Computed values

Fe2Co4GaSi (P4/mmm) was studied in r²SCAN, where its crystallographic density Dx equals 8.23 g/cm3, its energy relative to competing phases equals 48 meV per atom, its cohesive energy Ec equals 4.77 eV atom⁻¹ and its DOS at EF equals 0.19 per eV per atom.

tetragonal hafnium(IV) oxide was studied in r²SCAN+rVV10, where its net spin moment equals 0.00 μB per atom.

Within r²SCAN, an Ag2InAlO4(11-20) slab (P-3m1) is found to have a surface formation energy of 0.77 J/m2.

Within r²SCAN, Zr4ON3 (Cmmm) is found to have a crystallographic density Dx of 7.25 g/cm3, an energy relative to competing phases of 78 meV per atom, a cohesive energy Ec of 7.11 eV atom⁻¹ and a DOS at EF of 0.34 per eV per atom.

Within r²SCAN, TiGeSi (Cmcm) is found to have a G of 94 GPa and a tensile modulus of 226 GPa.

Within r²SCAN, the (01-11) surface of Sr24Hf5TiO36 (P-3) is found to have a surface formation energy of 1.02 J/m2.

The (114) surface of ScRh4In3 (I4/mmm) was studied in r²SCAN, where its surface formation energy equals 1.44 J/m2.

Hg5Se4S (P3m1) was studied in r²SCAN+rVV10, where its flatness of the crystal's equilibrium form equals 1 and its weighted surface energy of the Wulff shape equals 0.308 J/m2.

Within r²SCAN, Ba3SnN (P4/mmm) (remark: the magnetic order is undecided) is found to have a net spin moment of 0.17 μB per atom.

Au2Ga (Cmc21) was studied in GGA-PBEsol, where its G equals 36 GPa and its tensile modulus equals 98 GPa.

The F_i defect in Y2MoO6 (C2/c) was studied in r²SCAN, against HSE06's band edges, where its donor depth below Ec equals 2.06 eV, its acceptor charge transition level referenced to the VBM equals 1.36 eV and its depth of the defect's deepest level from the nearer band edge equals 1.36 eV.

Within r²SCAN, CaRuO4 (Cmcm) is found to have a net spin moment of 0.00 μB per atom.

Within r²SCAN+rVV10, AgPd3S4 (P42/m) is found to have a net spin moment of 0.00 μB per atom.

ScCuZn (Amm2) was studied in r²SCAN, where its mean atomic volume equals 15.6 Å³/atom.

rock-salt CoO (Fm-3m) was studied in r²SCANh, where its theoretical E_gap equals 2.62 eV.

SrAg2SnS4 (I222) was studied in r²SCAN+rVV10, where its G equals 17 GPa and its tensile modulus equals 45 GPa.

V7Ga (Im-3m) was studied in r²SCAN, where its mean atomic volume equals 13.7 Å³/atom.

Within r²SCAN+rVV10, an In4Se3S2(20-1) slab (C2/m) is found to have an ionisation energy of 6.42 eV.

GaAlP2 (P-4m2) was studied in r²SCAN, where its E_form equals -0.63 eV atom⁻¹.

Within HSE, Ca5Ge3O11 (C2/m) is found to have an E_form of -2.57 eV atom⁻¹.

Hf5B6 (Cmmm) was studied in r²SCAN, where its mean atomic volume equals 12.1 Å³/atom.

Within the study of adsorption in HSE06 (starting from r²SCAN's structures), a LaPt2Al2(112) slab (P4/nmm) is found to have a hybrid-DFT (HSE06) adsorption energy for *O of -1.94 eV.

Within r²SCAN+rVV10, MgInAlTe4 (I-4) is found to have a net spin moment of 0.00 μB per atom.

yttrium oxide nitrate (YO(NO3)) (Pcca) was studied in r²SCAN+D4, where its E_form equals -1.88 eV atom⁻¹.

TaNb2B4 (Immm) was studied in r²SCAN, where its E_form equals -0.82 eV atom⁻¹.

Within HSE, orthorhombic perovskite ScVO3 is found to have a theoretical E_gap of 2.71 eV.

Within r²SCAN, Co3CdN (Pm-3m) is found to have a crystallographic density Dx of 9.02 g/cm3, an energy relative to competing phases of 77 meV per atom, a cohesive energy Ec of 3.93 eV atom⁻¹ and a DOS at EF of 0.55 per eV per atom.

Ba7PbAs16S32 (P1) was studied in HSEsol, where its E_form equals -0.73 eV atom⁻¹.

Within r²SCAN, the (10-11) surface of TiMoN2 (P63/mmc) is found to have a surface formation energy of 2.30 J/m2.

Within r²SCAN, PaNi3 (R-3m) is found to have a G of 66 GPa and a tensile modulus of 178 GPa.

Within an optimally tuned hybrid with spin-orbit coupling, SrCuScS3 (Cmcm) is found to have a theoretical E_gap of 2.30 eV. As measured, SrCuScS3 (Cmcm) has a band gap of 2.24 eV (powder, diffuse reflectance).

Within r²SCAN, PdZrF6 (R-3) is found to have a crystallographic density Dx of 4.20 g/cm3, an energy relative to competing phases of 40 meV per atom and a cohesive energy Ec of 4.90 eV atom⁻¹.